Simulation summary

Q: What does AK13 give for Cu4Sc4Se7S (Imm2) (remark: doubtful)?
A: The effective mass of electrons is 1.57 mₑ.

Task: estimate the PET-OMat-S (machine-learned potential) result for Mn3CoPt4 intermetallic (C2/m) (remark: not the ground state; without LO-TO splitting).
Answer: highest Γ-point phonon frequency 230 cm^-1

Task: estimate the DFT-PBEsol result for europium cobalt rhodium phosphide (EuCoRh4P2) (Immm).
Answer: theoretical density 9.791 g/cc, nearest-neighbor distance averaged over all atoms 2.339 Å, unit-cell parameter a 3.773 Å, cell parameter along the b axis 6.730 Å, unit-cell parameter c 9.144 Å and average distance from the Eu site to its 24 nearest neighbors 3.381 Å

Task: estimate the DFT-r2SCAN result for Ir5Pd intermetallic (P4/mmm).
Answer: mean density of states in a window of roughly ±0.2 eV centred on EF 1.020 states/eV per atom, modulus of rigidity (Hill average) 186.0 GPa, VRH Young's modulus 470.2 GPa, elastic tensor component C11 620.3 GPa, elastic tensor component C12 174.1 GPa and elastic tensor component C13 226.1 GPa

Task: estimate the rMS-RPBEl result for LiRuPb2O6 (I4/m) (remark: doubtful: it includes the strain energy of another functional's geometry).
Answer: formation enthalpy -0.91 eV/atom

Task: estimate the r²SCAN-L result for B2 cobalt monosilicide (-3% biaxial strain parallel to (001)) (remark: doubtful).
Answer: elastic strain energy 0.780 meV per atom

Task: estimate the r²SCAN+D3(BJ) result for C5H9Br4Hg2NO2 (P1) (lattice parameters set to C5H9Cl4Hg2NO2 values).
Answer: direction-averaged hole mass mh (harmonic mean) 1.318 mₑ

Task: estimate the PET-MAD-S 1.6 (machine-learned potential) result for L10 TiRh (uniaxially strained by +1.5% along [001]).
Answer: average volume per atom 14.9 Å³/atom
In experiments on unstrained TiRh (P4/mmm), the volume is 14.95 Å³/atom (diffraction).

Task: estimate the DFT-HSE06 result for ε-Cu3Sn (Pmmn).
Answer: mean density of states in a window of roughly ±0.2 eV centred on EF 0.206 states/eV per atom

Task: estimate the DFT-PBEsol result for In3Ga4BSb8 (P3m1) (under uniaxial strain of +2.4% in the [11-20] direction, other dimensions fixed).
Answer: elastic strain energy 3.667 meV per atom and uniaxial stress σ (positive in tension) 1.864 GPa

Task: estimate the DFT-r2SCAN result for antifluorite dimagnesium germanide.
Answer: average volume per atom 21.4 Å³/atom

Q: What does SCAN give for nickel lead fluoride (NiPbF6) (R-3)?
A: The theoretical bandgap energy is 0.96 eV.